Simulation summary

r2SCAN gives monoclinic RuCa2Si2 (No. 12) a mean atomic volume of 20.8 Å3/atom.

r2SCAN gives CrNi3B5 (Cmcm) (no spin) a mean atomic volume of 7.7 Å3/atom.

r2SCAN gives monoclinic AlCoPr2O6 (No. 12) (NSP calculation) a mean atomic volume of 10.8 Å3/atom.

r2SCAN+U predicts that low-temperature 4H-MnSrO3 has a mean atomic volume of 11.7 Å3/atom. In the lab, MnSrO3 (P63/mmc) shows a volume of 11.64 Å³/atom (diffraction).